{"formula": "rhombohedral CoO2Pd", "sg": "R-3m, no. 166", "case": "on the lattice of RhPdO2", "xc": "vdW-DF3-opt1", "calculated band gap [eV]": 0.00, "experiment": "unstrained CoO2Pd (R-3m): band gap 0 eV (a metal, no gap)"}
{"formula": "BaCo2GeP", "sg": "I4mm", "xc": "WC", "calculated band gap [eV]": 0.00}
{"formula": "tetragonal Mn2PdSc3", "sg": "P4/mmm, no. 123", "xc": "DFT-r2SCAN", "calculated band gap [eV]": 0.00}
{"formula": "triclinic AlGaSSeTe", "sg": "P1, no. 1", "xc": "DD-RSH-CAM", "calculated band gap [eV]": 3.30}